Calculated properties

| Compound | Space group | System | observed | Functional | Remark | Result |
|---|---|---|---|---|---|---|
| rhombohedral Ba$_{2}$BiTaO$_{6}$ | - | under 3 GPa | - | DFT-PBEsol | - | volume 15 Å³/atom |
| cubic LiLuPdGe | F$\bar{4}$3m | - | - | DFT-HSE06 | - | calculated band gap 0.6 eV |
| orthorhombic ZrSiGe$_{2}$ | Pmm2 | - | - | DFT-HSE06 | - | energy of formation 0.4 eV/atom |
| tetragonal CaCoNiGa$_{2}$ | P4$_{2}$/mmc | constrained to the CaCoNiSi$_{2}$ lattice | - | DFT (LDA) | - | density of states within about 0.2 eV of the Fermi level 0.530 states/eV per atom |
| Sc3CP | Cmcm | - | - | DFT-PBEsol | - | bulk modulus 116 GPa |
| orthorhombic Sr$_{4}$GaSi$_{3}$ | Pmm2 | +0.5% strain applied along the [001] axis | - | PET-MAD-S 1.6 (machine-learned potential) | - | volume 29 Å³/atom |
| monoclinic YCuSe$_{2}$ | C2/m | - | - | DFT-PBEsol | doubtful | static permittivity 16 |
| orthorhombic YCu$_{2}$Si | Cmcm | - | - | vdW-DF3-opt2 | - | volume 16 Å³/atom |
| tetragonal Ba$_{2}$Ca$_{2}$Sb$_{2}$Se | I4/mmm | - | - | SevenNet-0 (machine-learned potential) | without LO-TO splitting | top optical phonon 305 cm-1 |
| orthorhombic KAu$_{2}$PSe$_{4}$ | I222 | - | - | DFT-HSE06 | - | calculated smallest direct gap 2.162 eV; hole mass (harmonic mean over directions) 0.619 m_e |
| tetragonal Ti$_{3}$Cu$_{4}$ | I4/mmm | - | ordered moment 0.17 μB (single crystal, for Ti, 5 K, single-crystal neutron diffraction) | LAK | - | density of states within about 0.2 eV of the Fermi level 0.342 states/eV per atom; spin polarisation near the Fermi level -7.33 %; largest spin moment on one atom 0.383 μB |
| trigonal Fe$_{2}$Co$_{3}$ | P3m1 | -2% strain applied along the [0001] axis | - | BLYP | - | calculated band gap 0.0 eV |